Computed values

formula & symmetry & case & expt. & functional & remark & result \\
\hline
HfNiSi$_{2}$ & Pmn2$_{1}$, #31 & +1% biaxial strain in the (001) plane & - & LDA (VWN) & - & calculated bandgap energy 0.00 eV \\
ordered InSe$_{0.5}$S$_{0.5}$ & Pmn2$_{1}$, #31 & - & - & SevenNet-0 (machine-learned potential) & - & lowest q = 0 optical phonon frequency ν$_{opt}$ (minus sign if imaginary) 19.25 cm⁻¹ \\
W & Fm$\bar{3}$m, #225 & - & - & PET-OMAD-S (machine-learned potential) & doubtful: the cell is unstable against strain in DFT & elastic stiffness coefficient c$_{11}$ 146.0 GPa; elastic stiffness coefficient c$_{12}$ 375.0 GPa; elastic stiffness coefficient c$_{44}$ -41.06 GPa \\
rock-salt BaSe & Fm-3m & +0.75% biaxial strain in the (001) plane & unstrained BaSe (Fm-3m): volume 35.94 Å³/atom (diffraction) & PBE+D3(BJ) & - & average volume per atom 36.3 Å^3/atom \\
MnCoAlSn & F-43m & - & - & GGA-PBEsol & - & density of states within about 0.2 eV of the Fermi energy 0.633 states/eV per atom; average Fermi velocity 2.851 10⁵ m/s; near-E$_{F}$ spin polarization -49.19 %; maximum local spin moment 3.219 μB \\
KNi$_{2}$Se$_{2}$ & I4/mmm, #139 & +1% biaxial strain in the (001) plane & unstrained KNi2Se2 (I4/mmm): volume 20.49 Å³/atom (diffraction) & GGA-PBEsol & - & average volume per atom 19.3 Å^3/atom \\
ScVZn$_{2}$ & P4/mmm, #123 & spins alternating (001) planes & - & LDA & - & density of states within about 0.4 eV of the Fermi energy 1.020 states/eV per atom; maximum local spin moment 0.673 μB \\
zinc-blende BP & F$\bar{4}$3m, #216 & +0.8% biaxial strain in the (001) plane & - & WC & - & strain-induced change in total energy 1.819 meV per atom; average in-plane stress (σ$_{xx}$ + σ$_{yy}$)/2 (tensile > 0) 3.034 GPa \\